Computed values

| crystal | space group | case | theory | remark | result | measured |
|---|---|---|---|---|---|---|
| ZrTiNbN<sub>3</sub> | P312, trigonal | - | GGA-PBEsol | without LO-TO splitting | maximum zone-center phonon frequency (no LO-TO splitting) 552 cm-1 | - |
| La<sub>2</sub>O<sub>2</sub>Te | P-3m1, trigonal | - | MACE-MPA-0 (machine-learned potential) | - | bulk modulus B 70 GPa | - |
| BaSrCuAs2 | Cmc21 | - | HSE | doubtful: this method may have relaxed the cell to another structure than the given one | density of states N(E) averaged over approximately E<sub>F</sub> ± 0.2 eV 0.512 states/eV per atom | - |
| ordered In<sub>0.25</sub>Al<sub>0.75</sub>S | P6<sub>3</sub>mc, hexagonal | - | r2SCAN+D3(BJ) | - | mass per unit volume 2.955 g/cm³; mean NN distance 2.362 Å; unit-cell edge length a 3.629 Å; lattice constant c 31.93 Å; average distance from the S site to its 3 nearest neighbors 2.362 Å | - |
| K<sub>2</sub>Tl<sub>2</sub>Se<sub>3</sub>S | Fmm2, orthorhombic | - | r²SCAN | - | mean high-frequency relative permittivity 6.292; directionally averaged long-wavelength refractive index 2.508 | - |
| PtGe<sub>2</sub> | Fm-3m, cubic | - | HSE | - | E<sub>f</sub> -0.37 eV per atom | - |
| KGdTe<sub>2</sub> | R-3m, rhombohedral | +1.6% uniaxial strain along [0001], other dimensions held | GGA-PBEsol | - | magnetic moment 1.75 μB per atom | - |
| B<sub>5</sub>N<sub>2</sub>P<sub>2</sub>As | I-4m2, tetragonal | at 7.5 GPa | HSE | - | computed minimum vertical band gap 1.022 eV | - |
| W<sub>2</sub>IrPt | Pmm2, orthorhombic | - | PET-OMat-S (machine-learned potential) | - | wavenumber of the lowest-lying optical phonon at the Brillouin zone centre (negative if imaginary) 97.34 cm-1 | - |
| Sn<sub>2</sub>PbSi | P-6m2, hexagonal | -2% uniaxial strain along [0001] | HSE | - | ΔE vs. the undeformed cell 3.840 meV/atom; uniaxial stress (tension positive) -1.894 GPa | - |
| PbZnS<sub>2</sub> | Pmn2<sub>1</sub>, orthorhombic | - | r²SCAN | - | hole eff. mass (directional harmonic avg.) 0.895 m_e | - |
| HfSn2Te6 | P-3m1 | +2% biaxial strain in the (0001) plane, other dimensions held | BEEF-vdW | - | density of states N(E) averaged over approximately E<sub>F</sub> ± 0.2 eV 0.381 states/eV per atom; ΔE vs. the undeformed cell 6.153 meV/atom; average in-plane stress (tensile positive) 1.375 GPa | - |
| LaPtAl3 | I4mm | - | sX-LDA | - | density of states N(E) averaged over approximately E<sub>F</sub> ± 0.2 eV 0.407 states/eV per atom | - |
| BaMgZn<sub>2</sub> | Fm-3m, cubic | - | GGA-PBEsol | - | volume per atom 24.4 A^3/atom | - |
| 2H-ZnS | - | +1% biaxial strain in the (10-10) plane | vdW-DF2 | - | volume per atom 21.9 A^3/atom | unstrained ZnS (P63mc): volume 19.81 Å³/atom (diffraction) |
| ordered Hf<sub>0.25</sub>Zr<sub>0.75</sub>Ga | Cm, monoclinic | - | GGA-PBEsol | - | volume per atom 18.6 A^3/atom | - |